optPBE-vdW gives AgCu$_4$CoSn$_2$ in Pmm2 (+2% biaxial strain in the (010) plane) (remark: doubtful) a total magnetic moment per atom of 0.11 μB/atom. r2SCAN gives AgNiO$_2$ in C2/c a total magnetic moment per atom of 0.25 μB/atom. sX-LDA predicts that HfZrMoTiO$_8$ in P222 has a total magnetic moment per atom of 0.17 μB/atom. r2SCAN+D3(BJ) predicts that C$_{12}$H$_{11}$Cl$_3$CoN$_6$ in P$\bar{1}$ (at 1 GPa) has a total magnetic moment per atom of 0.09 μB/atom. r2SCAN predicts that HoAs$_2$O$_4$Cl in P4/mmm has a total magnetic moment per atom of 0.50 μB/atom. PBEsol predicts that FeCo2Ni2 in R3m (-1.5% biaxial strain in the (0001) plane) has a total magnetic moment per atom of 1.33 μB/atom. PBEsol gives Cs$_2$FeBrF$_6$ in I4/mmm (spins ferromagnetic) a total magnetic moment per atom of 0.50 μB/atom. r2SCAN gives Rb$_2$MnFeC$_6$N$_6$ in Fm$\bar{3}$m a total magnetic moment per atom of 0.31 μB/atom. MVS predicts that Co$_4$Cu in I4/m (on the lattice of Ir4Cu) has a total magnetic moment per atom of 1.60 μB/atom. r2SCAN predicts that MgMn$_2$Zn$_3$S$_2$Se$_4$ in Cm has a total magnetic moment per atom of 0.83 μB/atom. LDA predicts that Ta$_4$Fe$_5$Ge in P4/mmm (on the lattice of V4Fe5Ge) has a total magnetic moment per atom of 0.32 μB/atom. TM gives FeRh$_4$In$_5$ in P4/mmm (remark: doubtful) a total magnetic moment per atom of 0.21 μB/atom. B1WC gives CoAs$_2$O$_6$ in P$\bar{3}$1m a total magnetic moment per atom of 0.33 μB/atom. LDA gives Fe$_3$Zn in Fm$\bar{3}$m a total magnetic moment per atom of 1.63 μB/atom. MS-B86bl gives BaPbScTiO$_6$ in F$\bar{4}$3m a total magnetic moment per atom of 0.00 μB/atom. Measurements on unstrained Fe3Ge (Pm-3m) find a net moment of 1.65 μB/atom (by magnetisation measurements). r2SCAN gives Fe$_3$Ge in Pm$\bar{3}$m (+1% biaxial strain in the (001) plane) a total magnetic moment per atom of 1.96 μB/atom. HSE06 predicts that HfVS$_3$Te in P3m1 has a total magnetic moment per atom of 0.23 μB/atom. r2SCAN predicts that Y$_2$FeAu in P4/mmm (+0.75% biaxial strain in the (001) plane) (remark: doubtful) has a total magnetic moment per atom of 0.50 μB/atom. r2SCAN+SOC predicts that Sr$_3$NiAs$_2$O$_9$ in P$\bar{3}$m1 has a total magnetic moment per atom of 0.13 μB/atom. PBEsol predicts that Ca$_2$CoO$_3$ in Immm has a total magnetic moment per atom of 0.18 μB/atom. AM05+SOC gives HfFeSb in P6$_3$mc a total magnetic moment per atom of 0.30 μB/atom. PBEsol predicts that Ru$_2$Co$_{11}$NiZn$_2$ in I4/mmm (+2% biaxial strain in the (001) plane, other dimensions held) has a total magnetic moment per atom of 0.88 μB/atom. r2SCAN+rVV10 gives NbMn$_2$Te$_6$ in C2/m a total magnetic moment per atom of 0.53 μB/atom. r2SCAN gives MnNiCu5 in Cm (remark: not the ground state) a total magnetic moment per atom of 0.60 μB/atom.